Task: estimate the r²SCAN result for neodymium(III) tungstate (Nd2W3O12) [No. 60].
Answer: cell volume per atom 23.1 Å3/atom
Experiment gives Nd2W3O12 (C2/c) a volume of 14.36 Å³/atom (293 K, diffraction).